* trigonal ZrNbSTe₃ (P3m1), using the NbPtSTe₃ cell parameters: optPBE-vdW calculated band gap 0.0 eV
* monoclinic ScNa₂AsSe₂S₂ (P2/m): DFT (LDA) calculated band gap 1.1 eV
* zinc-blende CuCl (F-43m): PBE0 calculated band gap 2.4 eV [experiment: band gap = 3.4 eV (sphalerite, 4.2 K, direct)]
* orthorhombic ordered MgSe₀.₁₂₅Te₀.₈₇₅ (Fmm2), -1.5% (100) biaxial strain: TASK calculated band gap 4.2 eV
* tetragonal ordered CsO₄I₀.₅Br₀.₅ (I4̄m2): DFT (r2SCAN) calculated band gap 3.3 eV
* tetragonal Lu₃O₄Br (P4/mmm): mTASK calculated band gap 3.9 eV
* monoclinic TiCuTlSe₃ (P2₁/m): DFT-PBEsol (remark: doubtful: the gap is so narrow that the bands may be crossed or inverted) calculated band gap 0.1 eV
* scheelite GdAsO₄: r²SCANh calculated band gap 5.9 eV
* monoclinic Ti₂Si₂O₇ (C2/m), +2.25% uniaxial strain parallel to [010]: DFT-PBEsol calculated band gap 0.0 eV
* tetragonal PdSr₃La (I4mm): hybrid DFT (HSE06) calculated band gap 0.0 eV
* cubic NiTa₃ (Pm3̄n), using the Ta₃Pd cell parameters: WC calculated band gap 0.0 eV
* rhombohedral Ga₅N₂As₃ (R3m): hybrid DFT (HSE06) calculated band gap 0.0 eV
* tetragonal InZrSc₂ (P4/mmm): HSE12s calculated band gap 0.0 eV
* triclinic C₆H₁₆Al₂Cl₄N₂ (P1̄): sX-LDA calculated band gap 6.4 eV
* orthorhombic AlB₃N₂As₂ (Pmm2): HSE06+D3 calculated band gap 0.3 eV
* CsRbK2Sr4Bi4 (I4mm), +1.6% biaxial strain in the (001) plane, other dimensions held: DFT (r2SCAN) calculated band gap 1.0 eV
* CO2 (Pnma), at 2 GPa: rVV10 calculated band gap 6.4 eV
* trigonal Fe₅Si (P3̄m1), +1% (0001) biaxial strain: DFT-PBEsol calculated band gap 0.0 eV
* trigonal V₂SnHf₂Se₁₀ (P3̄m1): HSEsol calculated band gap 0.0 eV
* rhombohedral GaCrB₂O₆ (R3̄), +2.25% uniaxial strain parallel to [0001]: hybrid DFT (HSE06) calculated band gap 5.1 eV
* Ba2HFBr2 (P-4m2): DFT (r2SCAN) calculated band gap 4.3 eV
* trigonal V₂CaO₆ (P3̄1m), using the SrV₂O₆ cell parameters: hybrid DFT (HSE06) calculated band gap 3.1 eV
* 1T-PtS₂: M06-SX calculated band gap 1.4 eV [experiment: band gap = 0.7 eV (powder, quoted from Hulliger)]
* Mg2AlVO6 (R3): evGW0@r²SCAN calculated band gap 4.7 eV